crystal	space group	case	observed	theory	computed bandgap energy [eV]
Hf1 O8 Ti1 Zr2	Pm	-	-	HISS	5.9
tetragonal SiS2	I-42d	-	-	HSE06	4.2
columbite-type tin dioxide	-	+2.4% (001) biaxial strain, out-of-plane dimension fixed	SnO2 (Pbcn): band gap = 3.74 eV (film, optical transmission)	HSE06	2.6
spinel cadmium aluminate	-	-	-	DSH	6.0
FeB-type hafnium monosilicide	Pnma	[010], [100] shear strain component = +1.12%	-	optPBE-vdW	0.0
Ag3 La1 Si2	Cmmm	-	-	r2SCAN	0.0
Ni2In	Fd-3m	on the lattice of Cu2In	-	HISS	0.0
C3 Ta2 W1 Zr1	R3m	-	-	HISS+SOC	0.0
barium trisulfide	Aea2	-	BaS3 (P-421m): band gap = 2.51 eV (nanostructure, diffuse reflectance)	GLLB-SC	2.4
P2 Se1 Te1 Ti2	Imm2	-	-	HISS+SOC	0.0
Br1 Ca1 Cl1 O2 Sr2	I4mm	-	-	PBEsol+D3	3.4
O6 Pb2 Sc1 Ta1	Amm2	-	-	LDA	2.6
diphosphorus triselenide	P3̄m1	in the unit cell of As₂Se₃	-	r²SCAN+rVV10	0.2
cubic sodium sulfide	-	-	-	GW (G0W0 from PBE)	4.3
Mo	Fd-3m	-	Mo (Im-3m): band gap = 0 eV (a metal, no gap)	PBEsol+DMFT	0.0
Br4 Cs1 In1 Rb2	P2/m	-	-	HSE06	4.0
Hf3 S1 Se1 Te4	P1	-	-	HSEsol	0.3
Al1 In2 N2 P1	P3m1	-	-	optB88-vdW	0.0
Sb4Se4I3Cl	Cm	-	-	GW (G0W0 from r²SCAN)	1.2
Co2 Nb1 Si2	I4/mmm	-	-	PBEsol+DMFT	0.0
wurtzite cadmium selenide	-	(112̄0) in-plane biaxial strain of -0.5%	unstrained CdSe (α, P63mc): band gap = 1.74 eV (298 K)	DD-RSH-CAM	1.7
Cd1 Mg1 Se3 Zn1	P6₃mc	-	-	r²SCAN+rVV10	1.6
Ba1 Bi2 S4	Cmcm	in the unit cell of SrBi₂S₄	-	PBEsol	0.8
calcite (calcium carbonate)	-	pressurized to 7.5 GPa	-	r2SCAN	5.8